| Compound | Symmetry | System | Theory | Remark | Energy of formation [eV/atom] | measured |
|---|---|---|---|---|---|---|
| C16 Zr2Ni | I4/mcm | - | revTPSS | - | -0.33 | formation enthalpy = -93.61 kJ/mol (298 K, direct synthesis calorimetry) |
| hexagonal GaInO3 | P63/mmc | - | PBE0 | - | -1.81 | - |
| Tl-2212 (Tl2212) | - | - | HSE06+D3 | - | -1.62 | - |
| HoRh2 | Fd-3m | - | HSEsol | - | -0.89 | - |
| monoclinic V4Ba2Te3O18 | C2/c | - | r²SCAN0 | - | -2.26 | - |
| C15 LuFe2 | Fd-3m | - | rVV10 | - | -0.18 | - |
| orthorhombic BWO | Pca21 | - | PBE+D3 | - | -1.75 | formation enthalpy = -1441 kJ/mol (oxide-melt solution calorimetry) |
| cubic strontium nitrate | Pa-3 | - | r²SCAN+rVV10 | - | -1.23 | formation enthalpy = -975.9 kJ/mol, or -1.124 eV/atom (298 K) |
| fluorite cadmium(II) fluoride | - | at the r²SCAN equilibrium geometry | RPA | - | -2.37 | formation enthalpy = -700.4 kJ/mol (C1 (fluorite), 298.15 K) |
| Re2C | P63/mmc | - | vdW-DF3-opt2 | - | -0.10 | - |
| rock-salt europium(II) sulfide | - | - | PBE | - | -2.18 | formation enthalpy = -106.7 kcal/mol, or -2.313 eV/atom (298 K) |
| rhombohedral bismuth(III) selenide | - | - | RPBE | it relaxed far from the starting structure | -0.36 | formation enthalpy = -139.95 kJ/mol |
| mullite-type PbAlO4B | - | - | SCAN | - | -2.53 | - |
| rock-salt cadmium(II) oxide | - | - | BLYP | - | -1.03 | formation enthalpy = -61.7 kcal/mol (monteponite, 298 K) |
| monoclinic zirconium(IV) chloride | P2/c | - | vdW-DF3-opt2 | - | -2.01 | formation enthalpy = -234.17 kcal/mol (298 K, chlorination calorimetry) |
| rhombohedral Al2Li3 | R-3m | - | HSE06 | - | -0.21 | - |
| tetragonal thallium monoselenide | - | - | HSE06 | - | -0.33 | formation enthalpy = -14.57 kcal/mol (298 K) |
| monoclinic Nb2CuTl3Se12 | P21/c | - | r²SCAN+D4 | - | -0.55 | - |
| BaFeSi4O10 | P4/ncc | - | vdW-DF-cx | - | -2.67 | - |
| CaV2O6 | C2/m | - | revPBE | it relaxed far from the starting structure | -2.51 | formation enthalpy = -2335.5 kJ/mol, or -2.6895 eV/atom (298 K) |
| orthorhombic Nb2K4S11 | Pca21 | - | MS2 | - | -1.00 | - |
| orthorhombic CuGeO3 | Pmma | - | r²SCAN+rVV10 | - | -1.40 | - |
| Cu2Mg Laves phase | - | - | BEEF-vdW, with its ensemble's spread | - | -0.14 | formation enthalpy = -34.79 kJ/mol (powder, solution calorimetry in liquid aluminium) |
| orthorhombic CdTmCsTe3 | Cmcm | - | B3LYP | - | -1.29 | - |
| cubic yttrium hexaboride | Pm-3m | - | B3LYP | - | -0.45 | - |
| OsGe2 | C2/m | - | AM05 | - | -0.13 | - |
| C15 ScIr2 | Fd-3m | - | PET-OMATPES (a learned potential that was trained on r²SCAN), at its own relaxed structure and not DFT's | - | -0.81 | formation enthalpy = -199 kJ/mol (by direct synthesis calorimetry) |
| Th3Si2 | P4/mbm | - | BEEF-vdW, with its ensemble's spread | - | -0.66 | formation enthalpy = -279.6 kJ/mol (298 K) |
| RhGe | Pnma | - | PBE0 | - | -0.77 | formation enthalpy = -110 kJ/mol (by direct synthesis calorimetry) |
| Ru2VSi | Fm-3m | - | rVV10 | - | -0.48 | - |
| fluorite thoria | - | - | PBE | - | -3.88 | formation enthalpy = -1227 kJ/mol (298.15 K, quoted from Huber et al.) |
| zabuyelite (lithium carbonate) | - | - | r2SCAN | - | -2.02 | formation enthalpy = -1200 kJ/mol (thermochemical compilation) |